Simulation summary

When SrV2P4O14 [P-1, #2] (+1.5% axial strain in the [010] direction) is calculated with r2SCAN meta-GGA, the net spin moment is 0.19 μB/atom.
We ran DFT (PBEsol) on manganese monoselenide [R-3m, #166] (biaxially strained by -2% in the (11-20) plane) and found that its net spin moment is 0.00 μB/atom.
When platinum disulphide [P-3m1, #164] (-1.5% [11-20] uniaxial strain, lateral dimensions fixed) is calculated with PBE+D3(BJ), the minimum optical phonon frequency ω_min at the Γ point (imaginary modes negative) is 294.7 cm-1.
When Y2PCl3 [P4/mmm] is calculated with PET-MAD-S 1.6 (machine-learned potential), the VRH shear modulus G is 32.21 GPa, the E_Hill is 81.63 GPa, the C11 is 138.9 GPa, the C12 is 21.30 GPa, the C13 is 3.98 GPa and the C33 is 192.3 GPa.
When FeCo3PtNi3 [P4mm, #99] (-1% axial strain in the [001] direction) is calculated with DFT (PBE), the electronic DOS in a window of about ±0.2 eV centered on the Fermi energy is 1.044 states/eV per atom, the spin polarisation near the Fermi level is -65.71 %, the largest local magnetic moment (spin contribution) is 2.772 Bohr magnetons, the strain energy is 0.623 meV/atom and the uniaxial stress (+ tensile, − compressive) is -1.639 GPa.
When Sc4Ir7Co [C2/m] (+2.4% uniaxial strain along [001]) is calculated with DFT (PBE) (remark: doubtful: it includes the strain energy of another functional's geometry), the strain energy is -0.046 meV/atom.
When Li2NiZrO4 [C2/m, #12] (-0.8% axial strain in the [010] direction) is calculated with DFT (PBE), the largest Ni–ligand distance in the first coordination shell is 2.134 Å and the average strain perpendicular to the loading direction is 0.169 %.
We ran WC on elpasolite Cs2LiYCl6 [Fm-3m] (remark: without LO-TO splitting) and found that its highest optical phonon frequency at Γ is 285 cm-1.
We ran HSE06@PBE on gallium monotelluride [R3m, #160] and found that its theoretical bandgap energy is 0.86 eV. In experiments on GaTe (C2/m), the band gap is 1.79 eV (roughly, extrapolated from 10 K, by photoreflectance, on a single crystal).
When LiGaS2 [P-3m1] (+3% biaxial strain in the (0001) plane, other dimensions held) is calculated with DFT (PBEsol), the strain energy is 16.17 meV/atom and the average in-plane normal stress (+ tensile, − compressive) is 5.137 GPa.
We ran r2SCAN meta-GGA on BaSrZrPbO6 [F-43m, #216] and found that its theoretical minimum direct energy gap is 2.993 eV.
We ran DFT-LDA on TiMoSi4 [P2/c, #13] and found that its electronic DOS in a window of about ±0.4 eV centered on the Fermi energy is 0.397 states/eV per atom.
When ZrSiC2 [P63mc, #186] is calculated with DFT (PBE), the ΔHf is 0.00 eV atom⁻¹.
We ran r2SCAN meta-GGA on half-Heusler MnNiSb and found that its net spin moment is 1.35 μB/atom. Measurements on MnNiSb (F-43m) find a saturation moment per atom of 1.31 μB (cubic).
We ran SevenNet-0 (machine-learned potential) on B19 MoIr (-1% axial strain in the [010] direction) and found that its strain energy is 0.929 meV/atom and its uniaxial stress (+ tensile, − compressive) is -2.179 GPa.
When TaSnS4 [P-6m2, #187] is calculated with rVV10, the ΔHf is -0.64 eV atom⁻¹.
We ran DFT (PBEsol) on Zr2TiN3 [P-3m1, #164] (biaxially strained by -1.5% in the (0001) plane) and found that its mean atomic volume is 10.8 Å³/atom.
When α-alane (aluminum trihydride) is calculated with PET-OMAD-S (machine-learned potential), the mean atomic volume is 8.0 Å³/atom. Experiment gives AlH3 (Pnnm) a volume of 9.52 Å³/atom (293 K, diffraction).
When ScGa3B3 [R3m, #160] is calculated with DFT (PBEsol) (remark: doubtful), the mean atomic volume is 16.3 Å³/atom.
When rhombohedral graphite (C) [R-3m] (started as C2/m) is calculated with r2SCAN+rVV10, the compression modulus is 166 GPa. When C (diamond, Fd-3m) is measured, the bulk modulus is 443 GPa.
When GeSi5N8 [Pm, #6] (+4.5% [010]/[001] shear strain) is calculated with DFT-LDA, the theoretical minimum direct energy gap is 4.187 eV.
We ran PW91 on cubic niobium(III) nitride (using the ZrN cell parameters) and found that its electronic DOS in a window of about ±0.2 eV centered on the Fermi energy is 0.564 states/eV per atom and its average band velocity magnitude at EF is 7.211 10⁵ m/s.
When Hf4SnGeSi2O16 [P-4m2] (+1.6% uniaxial strain along [001], other dimensions held) is calculated with DFT (PBEsol) (remark: doubtful), the strain energy is 3.397 meV/atom.
We ran DFT (PBEsol) on Zn2BiNbN4 [Pm, #6] and found that its largest N–ligand distance in the first coordination shell is 2.366 Å.
We ran CHGNet 0.3.0 (machine-learned potential) on lead zirconate titanate 50/50 [P4mm, #99] (-0.5% axial strain in the [110] direction) and found that its mean atomic volume is 14.3 Å³/atom.
When calcite-type scandium orthoborate is calculated with r2SCAN meta-GGA, the theoretical minimum direct energy gap is 4.719 eV.
When ZrTiN2 [R-3m, #166] (biaxially strained by -1.5% in the (0001) plane) is calculated with DFT (PBEsol), the length of lattice vector a is 3.056 Å, the c-axis lattice parameter is 30.78 Å, the ρ_calc is 6.686 g/cm3, the avg. NN distance rNN is 2.165 Å, the shortest bond length from N to its first coordination sphere is 2.120 Å and the largest N–ligand distance in the first coordination shell is 2.244 Å.
When RbLiTa2O6 [R32] is calculated with MACE-MPA-0 (machine-learned potential) (remark: without LO-TO splitting), the highest optical phonon frequency at Γ is 892 cm-1.
We ran PBE+D3(BJ) on NbPI [P-6m2, #187] and found that its electronic DOS in a window of about ±0.2 eV centered on the Fermi energy is 0.956 states/eV per atom.
When WIr3 [Pm-3m, #221] is calculated with DFT (PBE), the mean atomic volume is 14.7 Å³/atom. As measured, WIr3 (P63/mmc) has a volume of 14.35 Å³/atom (diffraction).
We ran MACE-MPA-0 (machine-learned potential) on Fe3Co2Ni7 [Pmm2] and found that its compression modulus is 200 GPa.
We ran SevenNet-l3i5 (machine-learned potential) on Mn3ISn2N [R3m, #160] (remark: doubtful: it relaxed to a cell whose proportions differ from the given one's by over 8%) and found that its C11 is 82.35 GPa, its C12 is 8.49 GPa, its C13 is 5.24 GPa, its C33 is 30.41 GPa and its C44 is -0.54 GPa.